Calculated properties

PtNb2Te6 (C2/m)
functional: LDA
mean density of states in a window of roughly ±0.2 eV centred on EF: 0.542 states/eV per atom

Ag5Cu2 (I4/mmm)
functional: GGA-PBEsol
mean density of states in a window of roughly ±0.2 eV centred on EF: 0.282 states/eV per atom
Voigt–Reuss–Hill shear modulus: 36.77 GPa
Young's modulus (Voigt–Reuss–Hill average): 100.8 GPa
second-order elastic constant C11: 179.5 GPa
second-order elastic constant C12: 87.19 GPa
second-order elastic constant C13: 122.0 GPa

1T-zirconium(IV) telluride, uniaxial strain ∥ [11-20]: +2%, transverse dimensions constant
functional: HSE06+D3(BJ)
mean density of states in a window of roughly ±0.2 eV centred on EF: 0.105 states/eV per atom

Ba2SbSiAs (#11)
functional: LDA
remark: doubtful
mean density of states in a window of roughly ±0.2 eV centred on EF: 0.192 states/eV per atom

Zr4MoN4 (I4/m), +1.5% biaxial strain in the (001) plane, other dimensions held
functional: GGA-PBEsol
mean density of states in a window of roughly ±0.2 eV centred on EF: 0.272 states/eV per atom
E(ε) − E(0): 10.60 meV per atom
mean in-plane stress σ∥ (positive = tensile): 8.855 GPa

TaNbWMo (#216), uniaxial strain ε = +0.75% along [001]
functional: r²SCAN
mean density of states in a window of roughly ±0.2 eV centred on EF: 0.653 states/eV per atom
mean carrier speed at the Fermi energy: 7.269 10⁵ m/s
E(ε) − E(0): 0.717 meV per atom
uniaxial stress (tension positive): 1.877 GPa

V3Co (#223), (110) biaxial strain, ε = -2%
functional: r²SCAN
mean density of states in a window of roughly ±0.2 eV centred on EF: 0.649 states/eV per atom
E(ε) − E(0): 13.13 meV per atom
mean in-plane stress σ∥ (positive = tensile): -8.829 GPa

Mn5Zn (Cmmm)
functional: GGA-PBEsol
mean density of states in a window of roughly ±0.2 eV centred on EF: 0.936 states/eV per atom
spin polarisation in the vicinity of the Fermi level: 45.88 %
Voigt–Reuss–Hill shear modulus: 88.14 GPa
Young's modulus (Voigt–Reuss–Hill average): 232.5 GPa
largest on-site spin moment: 2.574 μB
ν (Hill average): 0.319

hexagonal tungsten monocarbide, uniaxial strain ε = -3% along [11-20]
functional: SOGGA
mean density of states in a window of roughly ±0.2 eV centred on EF: 0.134 states/eV per atom
E(ε) − E(0): 20.25 meV per atom
uniaxial stress (tension positive): -21.83 GPa

Zr4Pd5In (#123), uniaxial strain ε = -1% along [110]
functional: HSE
mean density of states in a window of roughly ±0.2 eV centred on EF: 0.674 states/eV per atom
E(ε) − E(0): 0.677 meV per atom
uniaxial stress (tension positive): -1.069 GPa

ZrTiVS6 (#8)
functional: rVV10
mean density of states in a window of roughly ±0.2 eV centred on EF: 0.465 states/eV per atom
spin polarisation in the vicinity of the Fermi level: 90.02 %
largest on-site spin moment: 0.924 μB

CuAl2-type dichromium boride, +2% biaxial strain in (001), no Poisson relaxation
functional: MS-PBEl
mean density of states in a window of roughly ±0.2 eV centred on EF: 0.768 states/eV per atom
E(ε) − E(0): 15.59 meV per atom
mean in-plane stress σ∥ (positive = tensile): 13.05 GPa

BaHfP2 (R-3m)
functional: WC
mean density of states in a window of roughly ±0.2 eV centred on EF: 0.188 states/eV per atom
mean carrier speed at the Fermi energy: 5.322 10⁵ m/s

TaSn2SSe5 (P3m1)
functional: SCAN
mean density of states in a window of roughly ±0.2 eV centred on EF: 0.265 states/eV per atom

Ag3In (#139), uniaxial strain ε = +0.8% along [001]
functional: LDA
mean density of states in a window of roughly ±0.2 eV centred on EF: 0.303 states/eV per atom
mean carrier speed at the Fermi energy: 12.25 10⁵ m/s

Au3InBi (#156)
functional: LAK
mean density of states in a window of roughly ±0.2 eV centred on EF: 0.317 states/eV per atom

Hf2Ni4ZnGa (#164)
functional: HSE
mean density of states in a window of roughly ±0.2 eV centred on EF: 0.488 states/eV per atom

SrHg2Ga2 (#129), at the lattice parameters of SrAu2Ga2
functional: BEEF-vdW
mean density of states in a window of roughly ±0.2 eV centred on EF: 0.368 states/eV per atom

manganese tetraboride (#71), (100) biaxial strain, ε = +2.4%
functional: v2-sregTM
mean density of states in a window of roughly ±0.2 eV centred on EF: 0.123 states/eV per atom
spin polarisation in the vicinity of the Fermi level: -15.66 %
largest on-site spin moment: 0.625 μB

Mg2LaSmCu4 (#187), uniaxial strain ∥ [0001]: +1%, transverse dimensions constant
functional: HSE
mean density of states in a window of roughly ±0.2 eV centred on EF: 0.518 states/eV per atom
spin polarisation in the vicinity of the Fermi level: 18.28 %
largest on-site spin moment: 5.717 μB

Nb6WSi (#200), at the lattice parameters of V6WSi
functional: HSE
mean density of states in a window of roughly ±0.2 eV centred on EF: 0.421 states/eV per atom
Voigt–Reuss–Hill shear modulus: 149.7 GPa
Young's modulus (Voigt–Reuss–Hill average): 406.6 GPa
second-order elastic constant C11: 755.5 GPa
second-order elastic constant C12: 335.7 GPa
second-order elastic constant C44: 119.1 GPa

Ta2PdS6 (#12), (001) biaxial strain, ε = -0.75%
functional: rev-vdW-DF2
mean density of states in a window of roughly ±0.2 eV centred on EF: 0.142 states/eV per atom

Co2PdSi2 (P4/mbm), +1.2% biaxial strain in the (100) plane
functional: GGA-PBEsol
mean density of states in a window of roughly ±0.2 eV centred on EF: 0.558 states/eV per atom
E(ε) − E(0): 3.867 meV per atom
mean in-plane stress σ∥ (positive = tensile): 4.407 GPa

Ru3NiAl4 (#65), uniaxial strain ε = +0.8% along [001]
functional: GGA-PBEsol
mean density of states in a window of roughly ±0.2 eV centred on EF: 0.531 states/eV per atom
E(ε) − E(0): 0.572 meV per atom
uniaxial stress (tension positive): 1.852 GPa

Pb2NbSnO6 (P4/mmm)
functional: TASK
remark: doubtful
mean density of states in a window of roughly ±0.2 eV centred on EF: 0.501 states/eV per atom

SrRuAl2 (#63), at the lattice parameters of SrNiAl2
functional: GGA-PBEsol
mean density of states in a window of roughly ±0.2 eV centred on EF: 0.597 states/eV per atom

HfZrSbP (#187)
functional: TM
mean density of states in a window of roughly ±0.2 eV centred on EF: 0.216 states/eV per atom

Heusler TiCo2Al (Fm-3m), +1% uniaxial strain along [001]
functional: GGA-PBEsol
mean density of states in a window of roughly ±0.2 eV centred on EF: 0.541 states/eV per atom
mean carrier speed at the Fermi energy: 2.735 10⁵ m/s
spin polarisation in the vicinity of the Fermi level: 48.58 %
largest on-site spin moment: 0.569 μB
E(ε) − E(0): 0.601 meV per atom
uniaxial stress (tension positive): 1.808 GPa
experiment: unstrained TiCo2Al (Fm-3m): ordered moment 0.35 μB (for Co)

CoRuCuAl2 (#99)
functional: HSE03
mean density of states in a window of roughly ±0.2 eV centred on EF: 0.539 states/eV per atom

Eu2O2Se (#164), uniaxial strain ε = +3% along [11-20]
functional: GGA-PBEsol
mean density of states in a window of roughly ±0.2 eV centred on EF: 1.932 states/eV per atom
spin polarisation in the vicinity of the Fermi level: 98.62 %
largest on-site spin moment: 6.115 μB
E(ε) − E(0): 4.906 meV per atom
uniaxial stress (tension positive): 2.961 GPa

Ga2Al2N3P (#160), (0001) biaxial strain, ε = +0.5%
functional: r²SCAN
mean density of states in a window of roughly ±0.2 eV centred on EF: 0.069 states/eV per atom
E(ε) − E(0): 0.584 meV per atom
mean in-plane stress σ∥ (positive = tensile): 1.494 GPa

LuPt5 (#191)
functional: vdW-DF-cx
mean density of states in a window of roughly ±0.2 eV centred on EF: 0.745 states/eV per atom